Computed values

Q: What does EAM (force field) give for FePd$_{2}$Ni$_{5}$ (I4/mmm, tetragonal)?
A: The bulk modulus is 148 GPa.

Task: estimate the r²SCAN result for Ru$_{6}$Al$_{5}$Pb (Cmmm, orthorhombic).
Answer: energy of formation -0.47 eV/atom

Task: estimate the HSE result for Ti$_{6}$RuRh (I4/mmm, tetragonal) (on the lattice of Zr6RuRh).
Answer: calculated band gap 0.00 eV

Q: What does GAM give for Fe$_{2}$NiPdTe$_{8}$ (C2/m, monoclinic)?
A: The calculated band gap is 0.00 eV.

Q: What does HSE give for MgSn (Pm$\bar{3}$m, cubic)?
A: The energy of formation is -0.05 eV/atom.

Q: What does HSE give for AgCuMgSiS$_{4}$ (I$\bar{4}$, tetragonal)?
A: The energy of formation is -0.79 eV/atom.

Q: What does r²SCAN+D4 give for LuF$_{3}$ (Pm$\bar{3}$m, cubic) (+2.4% uniaxial strain along [001])?
A: The volume is 19.9 Å³/atom.

Task: estimate the r²SCANh result for Sc$_{6}$UO$_{12}$ (R$\bar{3}$, rhombohedral).
Answer: calculated band gap 3.32 eV

Task: estimate the r²SCAN result for TiPtSn (P6$_{3}$/mmc, hexagonal).
Answer: density 11.40 g/cm³, mean distance to the nearest neighbour 2.729 Å, lattice constant a 4.582 Å, lattice constant c 5.794 Å and mean distance from the Sn site to its 11 nearest neighbours 2.893 Å

Q: What does rVV10 give for C8H9NOS (P-1)?
A: The volume is 9.7 Å³/atom.
Measurements on it find a volume of 10.35 Å³/atom (223 K, diffraction).

Q: What does HSE give for BaZrO3 (I4/mcm) (+4.5% shear strain between [110] and [001])?
A: The calculated band gap is 4.57 eV.
Experiment gives unstrained BaZrO3 (cubic perovskite, Pm-3m) a band gap of 4.74 eV (UV-visible transmittance).

Task: estimate the r²SCAN+SOC result for hcp Co.
Answer: net moment 1.73 μB/atom
Experiment gives Co (P63/mmc) a saturation moment per atom of 1.715 μB (extrapolated to 0 K).

Q: What does HSE give for Co2V2O7 (C2/c)?
A: The calculated band gap is 2.91 eV.

Task: estimate the WC result for BaYPt$_{4}$ (F$\bar{4}$3m, cubic).
Answer: volume 19.5 Å³/atom

Task: estimate the r²SCAN result for TaCo$_{3}$ (P6$_{3}$/mmc, hexagonal).
Answer: density of states within about 0.2 eV of the Fermi level 0.772 states/eV per atom

Q: What does rigid-ion Morse (force field) give for BaSnO$_{3}$ (R$\bar{3}$, rhombohedral)?
A: The volume is 16.2 Å³/atom.
In experiments on BaSnO3 (Pm-3m), the volume is 13.87 Å³/atom (diffraction).

Q: What does GGA-PBEsol give for ZnCdSn$_{4}$O$_{6}$ (Pm, monoclinic)?
A: The volume is 17.6 Å³/atom.

Q: What does r²SCAN give for Pb$_{4}$SbBr$_{5}$ (C2/m, monoclinic)?
A: The mean electron mass is 0.20 m_e.

Q: What does MS2 give for Sr3WO6 (C2/m) (+2% biaxial strain in the (010) plane, other dimensions held)?
A: The hole mass (harmonic mean over directions) is 2.692 m_e.

Q: What does MS0 give for Hf$_{3}$Fe (P4/mmm, tetragonal)?
A: The energy of formation is -0.15 eV/atom.

Q: What does mTASK give for GaAl$_{4}$P$_{4}$As (R3m, rhombohedral)?
A: The hole mass (harmonic mean over directions) is 0.387 m_e.

Task: estimate the r²SCAN+D3(BJ)-ATM result for Ca$_{2}$Sb$_{2}$O$_{7}$ (P2$_{1}$, monoclinic).
Answer: volume 12.7 Å³/atom
In the lab, Ca2Sb2O7 (Fd-3m) shows a volume of 12.27 Å³/atom (diffraction).

Task: estimate the BEEF-vdW result for Pt$_{4}$NiCu$_{5}$ (C2/m, monoclinic).
Answer: volume 13.7 Å³/atom

Q: What does GGA-PBEsol give for Pr$_{2}$Zr$_{2}$O$_{5}$S$_{2}$ (I4/mmm, tetragonal) (at 7.5 GPa)?
A: The net moment is 0.36 μB/atom.

Q: What does PET-MAD-S 1.6 (machine-learned potential) give for CaAu$_{4}$P$_{2}$ (Cmmm, orthorhombic) (remark: without LO-TO splitting)?
A: The top optical phonon is 419 cm-1.

Q: What does MACE-MPA-0 (machine-learned potential) give for TiCo$_{2}$NiSi$_{5}$ (P3m1, trigonal) (+1.6% uniaxial strain along [11-20], other dimensions held)?
A: The energy relative to the unstrained cell is 2.725 meV/atom and the uniaxial stress, positive in tension is 3.925 GPa.

Task: estimate the revTPSS result for ZrNbSiGe (Pmmm, orthorhombic).
Answer: density of states within about 0.2 eV of the Fermi level 0.572 states/eV per atom and mean Fermi velocity 5.247 10⁵ m/s

Q: What does optB88-vdW give for IrSn (Pm$\bar{3}$m, cubic) (remark: doubtful: it includes the strain energy of another functional's geometry)?
A: The energy of formation is 0.14 eV/atom.

Task: estimate the GGA-PBEsol result for VAgCd2 (#123) (at the lattice parameters of VCuCd2).
Answer: density of states within about 0.4 eV of the Fermi level 0.676 states/eV per atom and largest spin moment on one atom 2.366 μB

Q: What does LDA give for In$_{3}$Ga$_{2}$P$_{2}$As$_{3}$ (Cm, monoclinic) (remark: doubtful: it includes the strain energy of another functional's geometry)?
A: The energy of formation is -0.25 eV/atom.

Task: estimate the GGA-PBEsol result for MnFePt2Ni4 (P-4m2).
Answer: density of states within about 0.4 eV of the Fermi level 1.302 states/eV per atom, spin polarisation near the Fermi level -1.49 % and largest spin moment on one atom 2.963 μB

Q: What does r²SCAN give for Sc$_{3}$IrZn$_{2}$ (P4/mmm, tetragonal)?
A: The density of states within about 0.2 eV of the Fermi level is 0.613 states/eV per atom.